Calculated properties

Q: What does r2SCAN+U+rVV10 give for CuFeBr4 in P-42c?
A: The density ρ is 4.38 g/cm3.

Q: What does r2SCAN+rVV10 give for PbEuS2 in P4/mmm?
A: The computed electronic band gap is 0.00 eV.

Q: What does r2SCAN+D3 give for LuAl2SbTe6 in Pm, No. 6?
A: The density ρ is 5.67 g/cm3 and the decomposition energy (negative if stable) is 41 meV per atom.

Q: What does GGA-PBE give for TiFe5Si2 in I41/amd?
A: The ΔH_f is -0.48 eV per atom.

Q: What does r²SCAN give for LiCuFeS2 in P21/m, No. 11?
A: The density ρ is 4.05 g/cm3, the decomposition energy (negative if stable) is 39 meV per atom and the energy of cohesion is 3.95 eV per atom.

Task: estimate the HSE result for Li2CO3 (lithium carbonate) in P63/mcm, No. 193.
Answer: computed minimum direct energy gap 6.40 eV, density ρ 2.53 g/cm3 and decomposition energy (negative if stable) 73 meV per atom
In experiments on Li2CO3 (C2/c), the optical gap is 7.5 eV (roughly, between 7.1 and 7.6 eV by the onset's assumed shape, at 295 K, by reflection electron energy loss spectroscopy) and the density is 2.11 g/cm³ (273 K).

Task: estimate the r2SCAN+rVV10 result for B1 cadmium selenide.
Answer: density ρ 7.03 g/cm3, decomposition energy (negative if stable) 59 meV per atom, energy of cohesion 2.68 eV per atom and total density of states (TDOS) at E_F 0.04 per eV per atom
When CdSe (P63mc) is measured, the cohesive energy is 484 kJ/mol (heats of formation). When CdSe (hexagonal, P63mc) is measured, the density is 5.655 g/cm³ (single crystal, 298 K).

Q: What does r²SCAN give for Gd2Th5O13 in P1, No. 1?
A: The average volume per atom is 15.2 A^3/atom.

Q: What does r²SCAN give for K9V2P4F5 in Fmm2, No. 42?
A: The density ρ is 2.19 g/cm3, the decomposition energy (negative if stable) is 46 meV per atom, the energy of cohesion is 3.49 eV per atom and the total density of states (TDOS) at E_F is 0.02 per eV per atom.

Q: What does r²SCAN give for YThB8 in Cmmm, No. 65?
A: The average volume per atom is 10.5 A^3/atom.

Q: What does HSE give for MgAl2O(BO3)2 in R-3c, No. 167?
A: The ε_inf is 2.37, the wavenumber of the lowest optical phonon at the Γ point is 50 cm-1 and the maximum zone-center phonon frequency with LO-TO splitting is 1437 cm-1.

Task: estimate the HSE result for YScS3 in Pnma, No. 62.
Answer: net magnetization 0.00 μB per atom

Task: estimate the r²SCAN result for NbMo2Co2B5 in Cmcm, No. 63.
Answer: site magnetic moment (max.) 0.56 μB, μ_0M 0.00 T, abs((N_↑ − N_↓)/(N_↑ + N_↓)) at E_F 0.0 % and energy by which FM order is favored over the best competing order -1 meV per magnetic atom

Q: What does r²SCAN give for Er2HgSb2 in P4/nmm, No. 129 (treated as non-magnetic)?
A: The average volume per atom is 28.0 A^3/atom.

Task: estimate the GGA-PBE result for LiCrVF6 in P42nm.
Answer: site magnetic moment (max.) 2.71 μB, μ_0M 0.67 T and energy by which FM order is favored over the best competing order 6 meV per magnetic atom

Q: What does r²SCAN give for Na2FeF4 in Pbam?
A: The density ρ is 3.45 g/cm3, the decomposition energy (negative if stable) is 27 meV per atom and the energy of cohesion is 4.20 eV per atom.